Simulation summary

SiSn (space group P6̄m2, no. 187) was studied in DFT-PBEsol, where its volume per atom equals 26.9 A^3/atom.
Mg₂CdZnO₄ (space group R3m, no. 160) (+3% [0001] uniaxial strain) was studied in r²SCAN-L, where its volume per atom equals 10.6 A^3/atom.
Within r²SCAN+SOC, SrMgCu₂Hg₂ (space group P3̄m1, no. 164) is found to have a volume per atom of 21.4 A^3/atom.
Within DFT-HSE06, CsRbCu2BrCl3 (space group Cm) is found to have a volume per atom of 29.5 A^3/atom.
When HfGeSe (P4/nmm) is measured, the volume is 18.61 Å³/atom (diffraction). Within DFT-HSE06, HfGeSe (space group P4/nmm, no. 129) is found to have a volume per atom of 18.7 A^3/atom.
Al5As2Sb3 (space group I-4m2) (+2% biaxial strain in the (001) plane) was studied in PET-OMAD-S+D3(BJ) (machine-learned potential), where its volume per atom equals 26.1 A^3/atom.
NbOI₂ (space group C2, no. 5) was studied in rVV10, where its volume per atom equals 27.6 A^3/atom.
Mn3NiAs (space group P-4m2) was studied in DFT-PBEsol (remark: doubtful), where its volume per atom equals 16.1 A^3/atom.